Simulation summary

When cubic F (elemental fluorine) (I-43m) is calculated with r²SCAN+D3(BJ), the V/N is 19.9 A^3/atom. When orthorhombic Fe4 Pd1 Pt3 (Pmmm) is calculated with r2SCAN, the V/N is 13.8 A^3/atom. When hexagonal Pd1 Sb1 Sr1 (P6_3/mmc) is calculated with SevenNet-0 (machine-learned potential), the V/N is 27.7 A^3/atom. We ran HSE06 on tetragonal Pd1 Pt1 Rh1 V1 (P4mm) and found that its V/N is 14.1 A^3/atom. When tetragonal Co1 Ga5 Y1 (P4/mmm) is calculated with PBEsol, the V/N is 16.6 A^3/atom. When Y4CoNi3Sn2 (Cm) (-0.5% biaxial strain in the (010) plane) is calculated with HSE06, the V/N is 19.9 A^3/atom. When orthorhombic Co2 Ir1 Ru1 Si4 (Pmmm) (at 5 GPa) is calculated with PBEsol, the V/N is 11.5 A^3/atom. When ZrTi2MoZn2 (Cmmm) (+3% uniaxial strain along [001]) is calculated with r²SCAN+SOC, the V/N is 16.6 A^3/atom. When tetragonal Cu1 Ti1 W2 (P4mm) is calculated with PBEsol, the V/N is 14.7 A^3/atom. When TiCo4Al3 (P4/mmm) is calculated with PBEsol, the V/N is 11.6 A^3/atom. We ran r2SCAN on rhombohedral Co2 Ni2 Ru1 Si10 (R3m) and found that its V/N is 13.1 A^3/atom. When tetragonal Cu1 Ga2 Li1 Te4 (I-42m) is calculated with PET-OMat-S (machine-learned potential), the V/N is 29.1 A^3/atom. When triclinic Ba1 Ga1 (P-1) is calculated with PBEsol, the V/N is 31.6 A^3/atom. We ran MACE-MPA-0 (machine-learned potential) on tetragonal Au2 La1 Li2 (I4/mmm) and found that its V/N is 21.5 A^3/atom. We ran HSE06 on AgZnCdTlS4 (Aem2) and found that its V/N is 24.1 A^3/atom. We ran MACE-MPA-0 (machine-learned potential) on tetragonal Co2 Ni5 Sn1 (I4/mmm) (at 10 GPa) and found that its V/N is 11.4 A^3/atom. We ran r2SCAN on Ti6InSn (Pm-3) and found that its V/N is 18.0 A^3/atom. We ran r2SCAN on Sr3As2 (R-3c) and found that its V/N is 37.3 A^3/atom. When Lu2Si2O7 (C2/m) is calculated with r2SCAN, the V/N is 12.6 A^3/atom. Experimentally, it has a volume of 12.51 Å³/atom (293 K, diffraction). When HfZrSi2C4 (P3m1) (+1.5% biaxial strain in the (0001) plane) is calculated with PBEsol, the V/N is 13.3 A^3/atom. We ran BEEF-vdW on D019 Fe3Ge (P6_3/mmc) (-3.6% biaxial strain in the (0001) plane) and found that its V/N is 11.5 A^3/atom. Measurements on unstrained Fe3Ge (P63/mmc) find a volume of 12.21 Å³/atom (diffraction). When NpB12 (Fm-3m) is calculated with PBEsol, the V/N is 7.8 A^3/atom. When rhombohedral Au1 Bi1 Sn1 (R-3m) is calculated with rVV10, the V/N is 28.8 A^3/atom. When Pd4NiCuSn2 (Pmmm) is calculated with r2SCAN, the V/N is 15.1 A^3/atom. When orthorhombic Co1 Ge1 V1 (Pnma) (+2% biaxial strain in the (100) plane) is calculated with PBEsol, the V/N is 12.7 A^3/atom. When triclinic Ba1 H1 Sb1 (P1) (-3% biaxial strain in the (010) plane) is calculated with PBEsol, the V/N is 26.7 A^3/atom. When Ba2ScBiZr2O9 (Cmmm) is calculated with r2SCAN, the V/N is 14.4 A^3/atom. When orthorhombic AgGaSe2 (silver selenogallate) (Fdd2) is calculated with PBEsol, the V/N is 24.3 A^3/atom. Experiment gives AgGaSe2 (I-42d) a volume of 24.26 Å³/atom (diffraction). We ran PBEsol on orthorhombic Fe1 Hf2 Ir3 (Cmmm) (+1.5% uniaxial strain along [001]) and found that its V/N is 15.4 A^3/atom. We ran PBEsol on alpha-Al4SiC4 and found that its V/N is 11.3 A^3/atom. Measurements on it find a volume of 11.20 Å³/atom (298 K, diffraction). We ran vdW-DF-cx on Sc3Tl (Pm-3m) and found that its V/N is 22.5 A^3/atom. We ran vdW-DF-C09 on tetragonal Pd8 Ta1 (I4/mmm) and found that its V/N is 14.7 A^3/atom.